| crystal | symmetry | lab value | method | volume [Å³/atom] |
|---|---|---|---|---|
| Si$_5$P$_3$H | R3m | - | DFT-r2SCAN | 20.6 |
| MgCoAlO$_4$ | P4$_1$22 | - | DFT-r2SCAN | 9.4 |
| LaC$_4$ | C2/m | - | r2SCAN+rVV10 | 12.6 |
| NiPtGeSi | P2$_1$/m | - | DFT-r2SCAN | 14.2 |
| TlErZnS$_3$ | R3m | - | r2SCAN+rVV10 | 23.3 |
| PbAl$_2$O$_4$ | Cm | PbAl2O4 (P1): volume 14.14 Å³/atom (diffraction) | DFT-r2SCAN | 13.7 |
| LiSrAlN2 | P21/c | - | DFT-r2SCAN | 12.8 |
| Ca$_2$OSe | Pmmm | - | HSEsol | 19.9 |
| Mn$_2$AlC | P$\bar{3}$m1 | - | DFT-r2SCAN | 11.4 |
| Ca2NiCu2 | Cmcm | - | DFT-r2SCAN | 20.2 |
| K$_2$Mg$_7$Sn$_2$As$_8$ | P$\bar{4}$m2 | - | r2SCAN+rVV10 | 25.9 |
| beta-CuSe | - | CuSe (P63/mmc): volume 19.31 Å³/atom (diffraction) | DFT-r2SCAN | 19.6 |
| Sb$_5$O$_6$Cl$_3$ | R$\bar{3}$c | - | DFT-HSE06 | 20.5 |
| AgTa$_3$V$_2$O$_{13}$ | R$\bar{3}$c | - | DFT-r2SCAN | 12.4 |
| Cu$_2$HgSnSe$_3$S | Cm | - | r2SCAN+rVV10 | 23.4 |
| CaCd$_{15}$Ge$_{15}$SiAs$_{32}$ | P1 | - | HSEsol | 24.7 |
| Mg8Mo16O55Te | P1 | - | HSEsol | 15.8 |
| Zn$_2$SnGeN$_4$ | Pna2$_1$ | - | r2SCAN+rVV10 | 12.3 |
| LaZnSbO | P4/nmm | - | DFT-HSE06 | 21.5 |
| YFe$_{11}$Si | Pmma | - | DFT-r2SCAN | 13.3 |
| Na$_5$InO$_4$ | Pmmn | - | DFT-r2SCAN | 15.1 |
| MnScHf$_3$N$_5$ | P3m1 | - | DFT-r2SCAN | 11.8 |
| Sr$_{11}$CaSi$_4$Se$_{10}$ | P2$_1$/m | - | DFT-r2SCAN | 29.8 |
| SrPt$_4$P$_6$ | C2/c | - | DFT-r2SCAN | 17.4 |